Sr2HfTiO6 [Amm2] by SevenNet-0 (machine-learned potential) -> K0 131 GPa
indium gallium antimonide (InGaSb2) [P3m1, trigonal] by BLYP+D3 -> K0 40 GPa
vanadium nickel phosphide (VNiP) [F-43m, cubic] by PBEsol -> K0 180 GPa
tantalum tungsten sulfide (Ta3WS8) [Cmmm, orthorhombic] by PET-OMAD-S (machine-learned potential) -> K0 125 GPa
bcc strontium by PBE -> K0 12 GPa [experiment: Sr (Fm-3m): bulk modulus 12.2 GPa (compressibility)]
Ge [Ia-3] by PBE -> K0 58 GPa [experiment: Ge (Fd-3m): bulk modulus 77 GPa (298 K)]
Al4Te2SeS [P3m1] by SevenNet-l3i5+D3(BJ) (machine-learned potential) -> K0 26 GPa
ZrGeO4 [Cmmm] by LDA -> K0 231 GPa [experiment: ZrGeO4 (I41/a): bulk modulus 238 GPa (high-pressure angle-dispersive powder X-ray diffraction)]
lead silicide (PbSi5) [P3m1, trigonal] by PBE -> K0 66 GPa
hafnium titanium niobium nitride (HfTiNbN3) [P-3m1, trigonal], P-3m1 atomic arrangement with 33% mixed pairs by PET-OMat-S (machine-learned potential) -> K0 269 GPa
intermetallic Ta2NbMoCo8 [P3m1, trigonal] by PET-OMat-S (machine-learned potential) -> K0 206 GPa
intermetallic MnFe2CoNi8 [P4/mmm, tetragonal] by PET-OMat-S (machine-learned potential) -> K0 161 GPa
cubic spinel zinc indate by SevenNet-l3i5 (machine-learned potential) -> K0 141 GPa
hcp Ir [P63/mmc] by MEAM (force field) -> K0 371 GPa [experiment: Ir (fcc, Fm-3m): bulk modulus 358 GPa]
intermetallic TiPdSn [F-43m, cubic], lattice parameters set to HfPdSn values by optB88-vdW -> K0 81 GPa
CsCl-type iron monosilicide by LAK -> K0 264 GPa [experiment: bulk modulus 225 GPa (powder, experimental equation of state to 67 GPa)]
titanium orthosilicate (TiSiO4) [F-43m, cubic] by PBE -> K0 112 GPa
lanthanum manganese cobalt silicide (La2MnCoSi2) [P-4m2, tetragonal] by SevenNet-0 (machine-learned potential) -> K0 66 GPa
Au3CuSn4 [P2/m] by PET-OMat-S (machine-learned potential) -> K0 71 GPa
NaIO2Cl2 [Cmcm] by SevenNet-0 (machine-learned potential) -> K0 11 GPa
zincblende nickel oxide by PBEsol -> K0 161 GPa [experiment: NiO (bunsenite, Fm-3m): bulk modulus 205 GPa (single crystal, 298 K, adiabatic)]
rutile titanium dioxide by rigid-ion Morse (force field) -> K0 227 GPa [experiment: bulk modulus 215.5 GPa (rutile, adiabatic, ultrasonic)]
AsCu2Mn2Pb [P4mm, tetragonal] by SevenNet-l3i5 (machine-learned potential) -> K0 71 GPa
NaCl-type strontium selenide by PBE -> K0 41 GPa [experiment: bulk modulus 45 GPa]
indium fluoride (InF3) [Pm-3m, cubic] by PBE -> K0 86 GPa
magnesium cobalt titanium oxide (MgCoTi2O6) [R3, rhombohedral] by rigid-ion Morse (force field) -> K0 161 GPa
tin platinum sulfide (SnPtS4) [P3m1, trigonal] by PET-OMat-S+D3(BJ) (machine-learned potential) -> K0 45 GPa
intermetallic AuNiSnBi [P3m1, trigonal] by MACE-MPA-0 (machine-learned potential) -> K0 83 GPa
rocksalt tantalum carbide [Fm-3m, cubic] by r²SCAN+SOC -> K0 340 GPa [experiment: bulk modulus 330 GPa]
AsBiCu2Mn2 [P4mm, tetragonal] by SevenNet-l3i5 (machine-learned potential) -> K0 53 GPa
barium bismuth niobium oxide (Ba2BiNbO6) [P4/mmm, tetragonal] by MACE-MPA-0 (machine-learned potential) -> K0 106 GPa
SrGe2Si2 [P-3m1] by MACE-MPA-0 (machine-learned potential) -> K0 46 GPa